crystal  symmetry  case  theory  remark  result  observed
InNbTi2  #225  Mn_Ti center, substituted fraction x = 1/16  r2SCAN meta-GGA  doubtful: the cells may be in different spin or electronic states, so their differences needn't come from the stated change  unit-cell parameter a 6.607 angstrom; average distance from the dopant site to its 8 nearest neighbors 2.833 angstrom; relative change in volume per atom 0.558 %  -
AcMgGeI  #12  -  rev-vdW-DF2  -  unit-cell parameter a 7.927 angstrom; b lattice parameter 4.579 angstrom; lattice parameter c 14.94 angstrom; ρ 5.609 g/cm^3; average nearest-neighbor distance 3.028 angstrom; avg. distance from I to its 3 NNs 3.420 angstrom  -
NiRu3Sc2  #166  -  r2SCAN meta-GGA  -  unit-cell parameter a 5.093 angstrom; lattice parameter c 12.44 angstrom; ρ 8.053 g/cm^3; average nearest-neighbor distance 2.686 angstrom; avg. distance from Sc to its 16 NNs 3.017 angstrom  -
Sn2Ga19P15Sb6  #8  pair arrangement: intermediate  r2SCAN meta-GGA  -  unit-cell parameter a 6.894 angstrom; b lattice parameter 12.04 angstrom; lattice parameter c 23.42 angstrom; minimum distance between the two tin atoms 3.713 angstrom  -
CuNi4Co3  #99  -  DFT (PBEsol)  -  unit-cell parameter a 2.452 angstrom; lattice parameter c 13.98 angstrom  -
AgAu2Mg2  #127  Li_Ag center, substituted fraction x = 1/8  r2SCAN meta-GGA  -  unit-cell parameter a 7.532 angstrom; lattice parameter c 3.247 angstrom; average distance from the dopant site to its 14 nearest neighbors 3.236 angstrom; relative change in volume per atom 0.203 %  -
Ga3B5N7As  #160  Be_B center (site 3 of 5), 5% Be substitution  r2SCAN+D3(BJ)  -  unit-cell parameter a 2.745 angstrom; lattice parameter c 65.80 angstrom; average distance from the dopant site to its 4 nearest neighbors 1.719 angstrom; relative change in volume per atom 0.744 %  -
Pb7F12Cl2  #174  -  HSE06 hybrid DFT  -  unit-cell parameter a 10.37 angstrom; lattice parameter c 4.013 angstrom  a = 10.267, c = 3.984 Å (diffraction)
stannite SnCdCu2Se4  -  Pd_Sn center, substituted fraction x = 1/4  r2SCAN meta-GGA  -  unit-cell parameter a 5.842 angstrom; lattice parameter c 11.30 angstrom; average distance from the dopant site to its 4 nearest neighbors 2.456 angstrom; relative change in volume per atom -1.848 %  -
Al2Y6N  #225  -  r2SCAN meta-GGA  -  unit-cell parameter a 9.604 angstrom  -
AlGaNbTi  #47  Ge_Ga center, substituted fraction x = 1/8  r2SCAN meta-GGA  -  unit-cell parameter a 3.904 angstrom; b lattice parameter 4.011 angstrom; lattice parameter c 4.084 angstrom; average distance from the dopant site to its 12 nearest neighbors 2.829 angstrom; relative change in volume per atom -0.100 %  -
HfSr2Te4  #55  -  HSE06 hybrid DFT  -  unit-cell parameter a 8.238 angstrom; b lattice parameter 13.40 angstrom; lattice parameter c 4.439 angstrom; ρ 5.856 g/cm^3; average nearest-neighbor distance 2.996 angstrom; minimum interatomic distance 2.851 angstrom  -
Pt2Si  I4/mmm  Pb substituting for Pt, 1 in 16  r2SCAN meta-GGA  -  unit-cell parameter a 3.970 angstrom; lattice parameter c 6.092 angstrom; average distance from the dopant site to its 10 nearest neighbors 2.814 angstrom; relative change in volume per atom 3.568 %  -
double perovskite IrLaBa2O6  #148  -  r2SCAN meta-GGA  -  unit-cell parameter a 6.095 angstrom; lattice parameter c 14.67 angstrom  -
GeSe2  #122  Cr_Ge center, substituted fraction x = 1/10  r2SCAN meta-GGA  -  unit-cell parameter a 5.911 angstrom; lattice parameter c 9.610 angstrom; average distance from the dopant site to its 4 nearest neighbors 2.322 angstrom; relative change in volume per atom -0.798 %  -
Ca3SiO  Pm-3m  P substituting for Si, 1 in 7  r2SCAN meta-GGA  -  unit-cell parameter a 4.684 angstrom; average distance from the dopant site to its 12 nearest neighbors 3.332 angstrom; relative change in volume per atom -0.743 %  -